DFT results

At the r²SCAN+U level, Sr₇Mn₄O₁₃ (strontium manganese oxide) (P2₁/c, No. 14) shows a net moment of 0.0 μB per atom. At the at 0 K, r²SCAN level, urea phase I (CH₄ON₂) shows a largest clamped Pockels coefficient r of 0.43 pm/V, a largest clamped n³r of 1.4 pm/V and a largest clamped n³r over the permittivity along the field of 0.46 pm/V. At the r²SCAN+rVV10 level, Cs₃Ag₃As₂ (cesium silver arsenide) (R-3m, No. 166) shows a volume of 32 Å³ per atom. According to a learned potential, Mg2InSbO6 (R3) (pair: In Mg) has a cost of the cheapest exchange of two atoms by a learned potential, in cells that it relaxed and DFT didn't of 0.37 eV and a height of the lowest other order in the smallest cells, or in any if it lies clearly below the crystal, by a learned potential, in cells that it relaxed and DFT didn't of 6 meV per atom. At the r²SCAN with independent particles and HSE06's gap, at 589 nm level, Ba2SeO5 (I4mm) shows a birefringence at 589 nm, if that lies below the direct gap of 0.062 and a refractive index at 589 nm, if that lies below the direct gap of 1.82. According to r2SCAN, cubic perovskite BaNbO₃ (Pm-3m, No. 221) has a product of λ and the phonons' mean square energy in r2SCAN of 474 meV² and a logarithmic mean energy of the phonons that couple of 38.2 meV. At the HSE06 level, BiInO₃ (bismuth indium oxide) (Pcca, No. 54) shows a calculated band gap of 2.6 eV. According to r2SCAN, Ni3RhSi4 (Pmn21) has a net moment of 0.0 μB per atom. According to r²SCAN+rVV10, the (11-1) facet of LaCO (C2/m, No. 12) has a semilocal ionisation energy of 5.74 eV and a semilocal electron affinity of 2.46 eV. According to HSE06, hexagonal Be₃N₂ has a calculated band gap of 4.6 eV. Measurements on Be3N2 (Ia-3) find a band gap of 3.8 eV (film, ellipsometry). At the r²SCAN+rVV10, with independent particles level, Cu2CdSnTe4 (I-42m) (gap: own) shows a thickness for an optical density of 3 at 193 nm of 51 nm, a film's refractive index n at 193 nm of 1.48 and a film's extinction coefficient k at 193 nm of 2.14. According to r2SCAN, RbSrNb₂O₆ (rubidium strontium niobium oxide) (P4/mmm, No. 123) has a shear modulus of 112 GPa and a Young's modulus of 282 GPa.